[GFN1-xTB (tight binding)] Sn6SiC (P3m1), (0001) plane strained biaxially by -0.75%: average volume per atom = 26 Å3/atom
[B1WC] magnesium telluride (P4_2/mnm): average volume per atom = 35 Å3/atom; vs experiment: MgTe (P63mc): volume 32.42 Å³/atom (diffraction)
[r2SCAN+SOC] SnRb2H6 (P-3m1): average volume per atom = 16 Å3/atom
[r2SCAN] ZnCu2SiSTe3 (Cm): average volume per atom = 24 Å3/atom
[MS-B86bl] RhRu6Ti (Fm-3m): average volume per atom = 14 Å3/atom
[WC] InLaS2 (R-3m): average volume per atom = 28 Å3/atom
[r2SCAN] Zn2Mg2S3Te (P3m1): average volume per atom = 23 Å3/atom
[PBEsol] YCu2Si2 (I4/mmm): average volume per atom = 15 Å3/atom